antiperovskite La3InO (Pm-3m): calculated and measured properties

Lattice constant a
- calculated, GGA-PBEsol: 5.01 Å
- calculated, r²SCAN: 5.085 Å
- experiment: 5.19 Å (powder)
- experiment: 5.072 Å (X-ray powder diffraction)

Superconducting temperature
- calculated, anisotropic Eliashberg theory in r2SCAN: 0 K
- calculated, anisotropic Eliashberg theory in PBEsol: 0 K
- calculated, isotropic Eliashberg theory in PBEsol: 0 K
- calculated, isotropic Eliashberg theory in r2SCAN: 0 K
- experiment: 10 K (perovskite)

Band gap
- calculated, r²SCAN: 0.00 eV
- calculated, BEEF-vdW: 0.00 eV
- calculated, r2SCAN+D4: 0.00 eV
- calculated, r2SCAN+rVV10: 0.00 eV
- calculated, MS-PBEl: 0.00 eV
- calculated, HSE: 0.00 eV
- calculated, HSEsol: 0.00 eV
- calculated, optB86b-vdW: 0.00 eV
- calculated, WC: 0.00 eV
- calculated, MN15-L: 0.00 eV
- calculated, GGA-PBEsol: 0.00 eV
- calculated, GGA-PBE: 0.00 eV
- calculated, PBEsol+SOC: 0.00 eV
- calculated, LDA: 0.00 eV
- experiment: 0 eV (perovskite, a metal, no gap)